{"formula": "BaSb2Te4", "sg": "Fdd2", "xc": "r²SCAN+rVV10", "mean atomic volume [Å³/atom]": 36.4}
{"formula": "Ti4Mn3LaO12", "sg": "Im-3", "xc": "r²SCAN+U", "mean atomic volume [Å³/atom]": 10.9}
{"formula": "CrCm2SbO7", "sg": "Imma", "xc": "r²SCAN+U", "mean atomic volume [Å³/atom]": 12.7}
{"formula": "Ni3Zr2Si", "sg": "R-3m", "xc": "DFT-r2SCAN", "mean atomic volume [Å³/atom]": 13.9}
{"formula": "C21H19P", "sg": "P1", "xc": "r²SCAN+rVV10", "mean atomic volume [Å³/atom]": 9.3, "lab value": "volume = 9.92 Å³/atom (200 K, diffraction)"}
{"formula": "Ag3TeSe2", "sg": "P2_1/m", "xc": "r²SCAN+rVV10", "mean atomic volume [Å³/atom]": 24.3}
{"formula": "VMnCoAl", "sg": "P4mm", "xc": "DFT-r2SCAN", "mean atomic volume [Å³/atom]": 11.8}
{"formula": "PdCoHf2", "sg": "C2/m", "xc": "DFT-r2SCAN", "mean atomic volume [Å³/atom]": 17.0}
{"formula": "UBiLiS4", "sg": "Imma", "xc": "r²SCAN+rVV10", "mean atomic volume [Å³/atom]": 25.8}
{"formula": "Sn2Ga4La3", "sg": "C2/m", "xc": "DFT-r2SCAN", "mean atomic volume [Å³/atom]": 25.9}
{"formula": "NiRhIr", "sg": "C2/m", "xc": "DFT-r2SCAN", "mean atomic volume [Å³/atom]": 13.0}
{"formula": "GaNi8Ge2", "sg": "C2/m", "xc": "DFT-r2SCAN", "mean atomic volume [Å³/atom]": 11.3}
{"formula": "WRb3F7", "sg": "P4/mbm", "xc": "r²SCAN+U", "mean atomic volume [Å³/atom]": 18.4}
{"formula": "BeCdO2", "sg": "Pna2_1", "xc": "DFT-r2SCAN", "mean atomic volume [Å³/atom]": 10.5}
{"formula": "MgTiZnGa", "sg": "Pmmm", "xc": "DFT-r2SCAN", "mean atomic volume [Å³/atom]": 16.1}
{"formula": "C16H11ClOSe", "sg": "P-1", "xc": "r²SCAN+rVV10", "mean atomic volume [Å³/atom]": 10.7}
{"formula": "Ga3AgY2", "sg": "Fmmm", "xc": "DFT-r2SCAN", "mean atomic volume [Å³/atom]": 20.9}
{"formula": "TiLi11P5", "sg": "Cm", "xc": "DFT-r2SCAN", "mean atomic volume [Å³/atom]": 15.3}
{"formula": "La2AsSe", "sg": "R-3m", "xc": "r²SCAN+rVV10", "mean atomic volume [Å³/atom]": 28.8}
{"formula": "AuCaSi", "sg": "P6_3/mmc", "xc": "DFT-r2SCAN", "mean atomic volume [Å³/atom]": 21.9}
{"formula": "CuBa2O2I", "sg": "P2_1/m", "xc": "r²SCAN+rVV10", "mean atomic volume [Å³/atom]": 27.9, "lab value": "volume = 28.10 Å³/atom (diffraction)"}
{"formula": "C18H16BrS8", "sg": "P-1", "xc": "r²SCAN+rVV10", "mean atomic volume [Å³/atom]": 11.8, "lab value": "volume = 12.35 Å³/atom (293 K, diffraction)"}
{"formula": "Pd8AgGa2", "sg": "C2/m", "xc": "DFT-r2SCAN", "mean atomic volume [Å³/atom]": 15.2}
{"formula": "CaMgIr", "sg": "Pnma", "xc": "DFT-r2SCAN", "mean atomic volume [Å³/atom]": 20.7}